With optB88-vdW, we obtain for SnP2S6 (space group R3) an E_f of -0.30 eV per atom. Calculations on CsInTe2 (space group C2/c) with MS2 yield an E_f of -0.77 eV per atom. With r2SCAN+rVV10, we obtain for marcasite-type OsP2 an E_f of -0.61 eV per atom. As measured, it has a formation enthalpy of -31.5 kcal/mol (298 K). With vdW-DF-cx, we obtain for CsTa3O6(SeO3)2 (space group P-3m1) an E_f of -2.21 eV per atom. With revPBE, we obtain for Cu3CdTi4O12 (space group Im-3) an E_f of -1.89 eV per atom. With r2SCAN, corrected for spin-orbit coupling, we obtain for cubic Laves phase HfCo2 an E_f of -0.28 eV per atom. When it is measured, the formation enthalpy is -118 kJ/mol (by direct synthesis calorimetry). With r2SCAN-L, we obtain for α-CsCl an E_f of -2.18 eV per atom. As measured, it has a formation enthalpy of -442.9 kJ/mol (compiled standard enthalpy). Calculations on fluorite-type SrF2 with optB88-vdW yield an E_f of -4.19 eV per atom. Experiment gives it a formation enthalpy of -1216.3 kJ/mol (298 K).